At the PBEsol level, C5SiV4W2 in P3m1, no. 156 shows a minimum optical phonon frequency ω_min at the Γ point (imaginary modes negative) of 63.94 cm^-1, an e-ph resistivity at 300 K (I ∥ ab) of 53.11 uOhm cm, a ρ_ph(300 K) along c of 1347 uOhm cm, an e-ph coupling constant of 0.522 and an electron mean free path at 300 K of 2.594 nm.
According to HSE06, WTe2 in R3m has a calculated E_g^dir of 1.472 eV.
According to SevenNet-0+D3(BJ) (machine-learned potential), RhAlI6 in C2 has a formation energy from the elements of -0.81 eV/atom.
According to r²SCAN+D3(BJ), gamma-indium(II) selenide in R3m, no. 160 has a calculated electronic band gap of 0.82 eV. As measured, it has a band gap of 1.26 eV (300 K, Photoluminescence).
According to PBEsol, Al4AsN2P in Pm, no. 6 has an atomic volume of 15.4 Å3/atom.
At the PBEsol level, Ga2TaTi4V in I4/mmm, no. 139 (ε_biax = +2% in the (001) plane, all other strains zero) (remark: without LO-TO splitting) shows a top zone-centre optical mode of 267 cm^-1.
According to LDA, C6K2N6OsZn in Fm-3m, no. 225 has a formation energy from the elements of -0.12 eV/atom.
At the r²SCAN+SOC level, Al2Cd2Te6Zn in P1, no. 1 shows a calculated E_g^dir of 1.681 eV.
According to r²SCAN, Li3CeBi2 in P-3m1 (+1.5% biaxial strain in the (10-10) plane) (remark: without LO-TO splitting) has a top zone-centre optical mode of 350 cm^-1.
At the SOGGA11 level, BeHSbSr in P3m1, no. 156 (uniaxially strained by -1.5% along [0001]) shows a calculated E_g^dir of 2.199 eV.
At the rev-vdW-DF2 level, Al2MgSe4 in P-42m, no. 111 (remark: without LO-TO splitting) shows a top zone-centre optical mode of 406 cm^-1.
At the r²SCAN level, cesium hexabromotungstate(IV) in Fm-3m, no. 225 (remark: doubtful: a missing or small moment may come from starting with too little spin, or none) shows a DOS within ~0.2 eV of E_F of 1.374 states/eV per atom.